Calculated properties

1. Ga2O3 in R-3m: r2SCAN+rVV10 atomic volume 11 Å³/atom; vs lab value: Ga2O3 (C2/m): volume = 10.44 Å³/atom (273 K, diffraction)
2. LaTaO4 in Pna21: DFT (r2SCAN) atomic volume 14 Å³/atom; vs lab value: LaTaO4 (Cmc21): volume = 13.63 Å³/atom (diffraction)
3. MgZnAs4 in F222: DFT (r2SCAN) atomic volume 23 Å³/atom
4. GeSi2N4 in R-3: DFT (r2SCAN) atomic volume 11 Å³/atom
5. Sr$_2$Hf$_2$Ta$_4$N$_9$ in C2/m, #12: DFT (r2SCAN) atomic volume 13 Å³/atom
6. Cs$_2$TiO$_3$ in Cmcm, #63: DFT (r2SCAN) atomic volume 20 Å³/atom
7. Co$_3$Rh$_2$Pd$_4$ in C2/m, #12: DFT (r2SCAN) atomic volume 14 Å³/atom
8. AlZr3GeSiSe3 in P-4m2: DFT (r2SCAN) atomic volume 19 Å³/atom
9. KBa$_3$Sr$_4$Ir$_4$Ta$_4$O$_{24}$ in P-43m, #215: DFT (r2SCAN) atomic volume 13 Å³/atom
10. Mg8Bi7 in P-3m1: r2SCAN+rVV10 atomic volume 29 Å³/atom
11. Al4(P2S6)3 in C2: r2SCAN+rVV10 atomic volume 20 Å³/atom
12. Sc$_2$GeSe$_4$ in Fd-3m, #227: r2SCAN+rVV10 atomic volume 25 Å³/atom
13. Ag$_2$CuSbS$_4$ in I-42m, #121: DFT (r2SCAN) atomic volume 22 Å³/atom
14. Pd$_2$AuHg in P4/mmm, #123: DFT (r2SCAN) atomic volume 17 Å³/atom
15. MgSc8In22TcS48 in P1: DFT (r2SCAN) atomic volume 22 Å³/atom
16. Ba$_2$ZnHfSnO$_3$ in P4/nmm, #129: DFT (r2SCAN) atomic volume 19 Å³/atom
17. Ba$_3$SiTeSe$_4$ in P4/ncc, #130: DFT (r2SCAN) atomic volume 33 Å³/atom
18. RbGeBr$_3$ in R3m, #160: HSE06+D3 atomic volume 33 Å³/atom; vs lab value: RbGeBr3 (Pna21): volume = 34.80 Å³/atom (diffraction)
19. Ta$_4$CN$_3$H$_3$ in P-6m2, #187: DFT (r2SCAN) atomic volume 9 Å³/atom
20. BaCaPd$_4$Si$_4$ in C2, #5: DFT (r2SCAN) atomic volume 21 Å³/atom
21. Pt$_{12}$Cu$_8$Be in C2/m, #12: DFT (r2SCAN) atomic volume 14 Å³/atom
22. Mo2GaB2 in Pmmn: revTPSS atomic volume 11 Å³/atom
23. Sr9In2As6Te3 in Pmmn: r2SCAN+rVV10 atomic volume 32 Å³/atom
24. ScPt$_5$ in Cmmm, #65: DFT (r2SCAN) atomic volume 16 Å³/atom
25. InGa$_2$O$_3$N in Ima2, #46: hybrid DFT (HSE06) atomic volume 11 Å³/atom
26. Hf$_2$Ta$_2$Cu$_2$Ge$_2$Si$_4$SeS in P4mm, #99: DFT (r2SCAN) atomic volume 16 Å³/atom
27. NiAg$_2$In$_6$ in P-3m1, #164: DFT (r2SCAN) atomic volume 22 Å³/atom
28. Be2GaSi2N5 in P21: DFT (r2SCAN) atomic volume 9 Å³/atom
29. CsTi6Sb8 in P6/mmm: r2SCAN+rVV10 atomic volume 26 Å³/atom
30. NaSrInO$_3$ in C2/m, #12: DFT (r2SCAN) atomic volume 14 Å³/atom
31. Ta$_4$S in P4/nmm, #129: optB88-vdW atomic volume 18 Å³/atom
32. LuTi$_5$Pt$_5$AuGe$_6$ in Cm, #8: DFT (r2SCAN) atomic volume 18 Å³/atom